Task: estimate the vdW-DF3-opt2 result for Fe3Si (space group Fm-3m).
Answer: bulk modulus 226 GPa

Q: What does rev-vdW-DF2 give for cubic Laves phase HoRh₂?
A: The lattice constant a is 7.464 Å.
When HoRh2 (Fd-3m) is measured, a = 7.426 Å (C15 Cu2Mg type).

Q: What does MS2 give for Pd3Pb (space group Pm-3m)?
A: The volume is 16.4 Å³ per atom.
In experiments on it, the volume is 16.16 Å³/atom (diffraction).

Task: estimate the HSE06+D3 result for calcite-type VBO₃.
Answer: lattice constant a 4.590 Å and lattice constant c 14.428 Å
In experiments on VBO3 (R-3c), a = 4.573, c = 14.32 Å (diffraction).

Task: estimate the HSEsol result for inverse spinel NiFe2O4 (space group Imma) (remark: the highest of several in any direction).
Answer: LO phonon at Γ 727 cm⁻¹

Task: estimate the r²SCAN result for åkermanite (Ca₂MgSi₂O₇).
Answer: isotropic shear modulus 40.8 GPa, elastic constant C11 160 GPa, elastic constant C12 89.0 GPa, elastic constant C13 54.7 GPa, elastic constant C33 165 GPa and elastic constant C44 28.5 GPa
Experimentally, Ca2MgSi2O7 (P-421m) has a C11 of 175 GPa (295 K, piezoelectric resonance), a C13 of 66 GPa (295 K, piezoelectric resonance), a C33 of 151 GPa (295 K, piezoelectric resonance) and a C44 of 30 GPa (295 K, piezoelectric resonance).

Task: estimate the r2SCAN+rVV10 result for YAG (Y₃Al₅O₁₂) (space group Ia-3d) (remark: the highest of several).
Answer: LO phonon at Γ 862 cm⁻¹

Q: What does vdW-DF3-opt2 give for B4 Tb1 (space group P4/mbm)?
A: The bulk modulus is 186 GPa.
Experiment gives it a bulk modulus of 176.1 GPa (powder, 295 K, diamond-cell XRD to 10 GPa).